DFT results

tetragonal ordered HfTa₀.₇₅Nb₀.₂₅N [I4mm] by PBEsol → enthalpy of formation -1.21 eV per atom
monoclinic SrFeO₂Cl(010) [C2/m], 7.8 Å film by r²SCAN (remark: not the ground state) → maximum local spin moment 3.916 μ_B
Cu2Ni3Sn2 [Cm] by HSE06 (remark: doubtful: it includes the strain energy of another functional's geometry) → enthalpy of formation 0.07 eV per atom
monoclinic Ge₄Bi₃InTe₁₀ [Pm], neutral germanium vacancy (VGe) (site 3 of 4), 36-atom cell, from the pure elements by OFR2 (remark: doubtful: it includes the strain energy of another functional's geometry) → E_f 0.99 eV
tetragonal ordered Ta₀.₈Nb₀.₂Ir(101) [P4/mmm], 11.3 Å film by r²SCAN → calculated band-gap energy 0.00 eV
monoclinic CaZnAs(100) [C2/m], 9.8 Å film by PET-MAD-S 1.6 (machine-learned potential) → E_surf 0.97 J m⁻²
LaIrSn3, (100) film, about 10 Å thick (on the ordered crystal's own axes), with Ge for the outermost Sn by PBEsol → density of states within about 0.2 eV of the Fermi energy 0.548 states/eV per atom
monoclinic CrAs₂ [C2/m] by OFR2 → calculated band-gap energy 0.00 eV
orthorhombic Nb₅Si₃ [Fmmm], gold-on-silicon substitution (AuSi) (site 2 of 3), 1 in 12 by r2SCAN+rVV10 → density of states within about 0.4 eV of the Fermi energy 0.357 states/eV per atom
orthorhombic ordered In₀.₄Al₀.₆P₀.₄As₀.₆ [Imm2], neutral aluminum on the phosphorus site (AlP) (next to 4 Al), 30-atom cell, from the pure elements by PBEsol → E_f 3.67 eV
ZnWO4 [P2/c], Sc substituting for Zn, 1 in 4 by r2SCANh → calculated maximum gap around the Fermi energy 3.471 eV, calculated energy gap between occupied and unoccupied states 0.746 eV, total magnetization of the cell 1 μ_B, maximum local spin moment 0.393 μ_B
orthorhombic VNiSi(010) [Pnma], 3.5 Å film by HSE06 (remark: doubtful: it includes the strain energy of another functional's geometry) → E_surf 2.25 J m⁻²
Mg3Zn5CdSe9 [P31m] by PET-MAD-S 1.6 (machine-learned potential) → atomic volume 24.5 Å³/atom
WMoGe4 [Cmmm], (010) surface, 12.3 Å film by r2SCAN+SOC → work function φ 4.52 eV
trigonal ordered Sn₀.₅Ge₀.₅S₀.₅Se₁.₅ [P3m1], neutral sulfur on the tin site (SSn) (next to 3 S and 3 Se), 36-atom cell, from the pure elements by HSE06+D3(BJ) (remark: doubtful: it includes the strain energy of another functional's geometry) → E_f 2.84 eV
RuAl8, (100) film, about 13 Å thick ({110} on the underlying cubic axes) by PBEsol → work function φ 3.95 eV
tetragonal ZrIr₅P [P4/mmm], neutral phosphorus vacancy (VP), 28-atom cell, from the pure elements by PBEsol → E_f 5.07 eV
HfNb3V2N6 [P3m1], Pb substituting for Hf, 1 in 4 by HSE03 → density of states within about 0.4 eV of the Fermi energy 0.252 states/eV per atom
triclinic ordered Hf₀.₃₇₅Zr₀.₆₂₅N [P1̄] by r²SCAN → density of states within about 0.4 eV of the Fermi energy 0.301 states/eV per atom
MgCd2HgTe4 [R3m], (11-20) surface, 9.2 Å film by WC → conduction band minimum below the vacuum level 3.83 eV
1T-PdSe2 [P-3m1], (11-20) surface, 9.4 Å film by HISS → work function φ 5.17 eV; vs experiment: PdSe2 (puckered pentagonal layered, Pbca): work function = 4.88 eV (film, 20 layers, Kelvin probe force microscopy)
monoclinic In₅GaP₃As₃ [Pm], neutral native gallium interstitial (Gaᵢ), 24-atom cell, from the pure elements by r²SCAN → E_f 2.65 eV
Ga7AlAs8 [Cmm2], C substituting for As (site 1 of 4), 1 in 16 by PBEsol (remark: doubtful) → energy of substitution 2.33 eV
K2AgCuF6 [I4/mmm] by HISS → density of states within about 0.4 eV of the Fermi energy 0.204 states/eV per atom